{"formula": "Th2S3-type Ti2O3", "sg": "Pnma", "experiment": "bulk modulus = 258.3 GPa (powder, synchrotron X-ray diffraction under pressure)", "xc": "a learned potential, Reuss's bound at 300 K, on a structure that the potential relaxed and DFT didn't", "Reuss bulk modulus at 300 K by a learned potential [GPa]": 250.3}
{"formula": "NiS₂", "sg": "Fd-3m, cubic", "experiment": "NiS2 (vaesite, Pa-3): bulk modulus = 109 GPa (linear P-V fit to 4 GPa, static compression)", "xc": "a learned potential, Reuss's bound at 300 K, on a structure that the potential relaxed and DFT didn't", "Reuss bulk modulus at 300 K by a learned potential [GPa]": 60.3}
{"formula": "HgCu₂", "sg": "Fd-3m, cubic", "xc": "a learned potential, Reuss's bound at 300 K, on a structure that the potential relaxed and DFT didn't", "Reuss bulk modulus at 300 K by a learned potential [GPa]": 100.7}
{"formula": "Sc9W11Ge4Si12", "sg": "Pm", "xc": "a learned potential, Reuss's bound at 300 K, on a structure that the potential relaxed and DFT didn't", "Reuss bulk modulus at 300 K by a learned potential [GPa]": 173.9}
{"formula": "Sc2SnS5", "sg": "C2/m", "xc": "a learned potential, Reuss's bound at 300 K, on a structure that the potential relaxed and DFT didn't", "Reuss bulk modulus at 300 K by a learned potential [GPa]": 43.9}
{"formula": "Ti2Ta7Al6", "sg": "Cmmm", "xc": "a learned potential, Reuss's bound at 300 K, on a structure that the potential relaxed and DFT didn't", "Reuss bulk modulus at 300 K by a learned potential [GPa]": 151.2}
{"formula": "Cu4Hg2Zn", "sg": "R-3", "xc": "a learned potential, Reuss's bound at 300 K, on a structure that the potential relaxed and DFT didn't", "Reuss bulk modulus at 300 K by a learned potential [GPa]": 96.8}
{"formula": "Rb₈OF₆", "sg": "Fm-3m, cubic", "xc": "a learned potential, Reuss's bound at 300 K, on a structure that the potential relaxed and DFT didn't", "Reuss bulk modulus at 300 K by a learned potential [GPa]": 21.1}
{"formula": "TaON", "sg": "P2₁/c, monoclinic", "xc": "a learned potential, Reuss's bound at 300 K, on a structure that the potential relaxed and DFT didn't", "Reuss bulk modulus at 300 K by a learned potential [GPa]": 287.9}
{"formula": "SnNi₄MnMgGe", "sg": "F-43m, cubic", "xc": "a learned potential, Reuss's bound at 300 K, on a structure that the potential relaxed and DFT didn't", "Reuss bulk modulus at 300 K by a learned potential [GPa]": 129.0}
{"formula": "YBO₃", "sg": "R-3c, rhombohedral", "experiment": "YBO3 (monoclinic pseudo-vaterite, C2/c): bulk modulus = 164 GPa (high-pressure powder XRD)", "xc": "a learned potential, Reuss's bound at 300 K, on a structure that the potential relaxed and DFT didn't", "Reuss bulk modulus at 300 K by a learned potential [GPa]": 143.8}
{"formula": "NiBiNaO₄", "sg": "Pmc2₁, orthorhombic", "xc": "a learned potential, Reuss's bound at 300 K, on a structure that the potential relaxed and DFT didn't", "Reuss bulk modulus at 300 K by a learned potential [GPa]": 111.1}
{"formula": "Al₃Os₂Re₂", "sg": "I4/mmm, tetragonal", "xc": "a learned potential, Reuss's bound at 300 K, on a structure that the potential relaxed and DFT didn't", "Reuss bulk modulus at 300 K by a learned potential [GPa]": 231.4}
{"formula": "Y₈CP₆", "sg": "Fm-3m, cubic", "xc": "a learned potential, Reuss's bound at 300 K, on a structure that the potential relaxed and DFT didn't", "Reuss bulk modulus at 300 K by a learned potential [GPa]": 87.8}
{"formula": "CuTi₂B₃", "sg": "Cmcm, orthorhombic", "xc": "a learned potential, Reuss's bound at 300 K, on a structure that the potential relaxed and DFT didn't", "Reuss bulk modulus at 300 K by a learned potential [GPa]": 206.1}
{"formula": "IrTaSi", "sg": "Pnma, orthorhombic", "xc": "a learned potential, Reuss's bound at 300 K, on a structure that the potential relaxed and DFT didn't", "Reuss bulk modulus at 300 K by a learned potential [GPa]": 265.2}
{"formula": "Li₁₈ZnNi₃Mn₄C₈O₂₄F₁₈", "sg": "P-1, triclinic", "xc": "a learned potential, Reuss's bound at 300 K, on a structure that the potential relaxed and DFT didn't", "Reuss bulk modulus at 300 K by a learned potential [GPa]": 86.9}
{"formula": "Li₂O₂", "sg": "C2/m, monoclinic", "experiment": "Li2O2 (P63/mmc): bulk modulus = 94.77 GPa (powder, synchrotron XRD in a diamond anvil cell to 57 GPa)", "xc": "a learned potential, Reuss's bound at 300 K, on a structure that the potential relaxed and DFT didn't", "Reuss bulk modulus at 300 K by a learned potential [GPa]": 64.4}
{"formula": "LiNd4Ga6Al6", "sg": "Im-3m", "xc": "a learned potential, Reuss's bound at 300 K, on a structure that the potential relaxed and DFT didn't", "Reuss bulk modulus at 300 K by a learned potential [GPa]": 64.5}
{"formula": "YGeSbO6", "sg": "P312", "xc": "a learned potential, Reuss's bound at 300 K, on a structure that the potential relaxed and DFT didn't", "Reuss bulk modulus at 300 K by a learned potential [GPa]": 164.9}
{"formula": "YGaO3", "sg": "P63cm", "xc": "a learned potential, Reuss's bound at 300 K, on a structure that the potential relaxed and DFT didn't", "Reuss bulk modulus at 300 K by a learned potential [GPa]": 169.4}
{"formula": "NiTi", "sg": "Fd-3m, cubic", "experiment": "NiTi (phase not stated): bulk modulus = 140 GPa", "xc": "a learned potential, Reuss's bound at 300 K, on a structure that the potential relaxed and DFT didn't", "Reuss bulk modulus at 300 K by a learned potential [GPa]": 150.7}
{"formula": "ScBO₃", "sg": "R-3c, rhombohedral", "xc": "a learned potential, Reuss's bound at 300 K, on a structure that the potential relaxed and DFT didn't", "Reuss bulk modulus at 300 K by a learned potential [GPa]": 170.9}